Calculated properties

| crystal | space group | theory | result | measured |
|---|---|---|---|---|
| Hf$_{3}$PtS$_{7}$Se | P3m1, no. 156 | HSE06+D3(BJ) | CBM effective mass 0.52 m_e | - |
| Heusler MnCo2Si | Fm-3m | r2SCAN | elastic-constant Debye temperature T$_{D}$ 612.0 K | Debye temperature = 520 K (calorimetric, low-temperature specific heat) |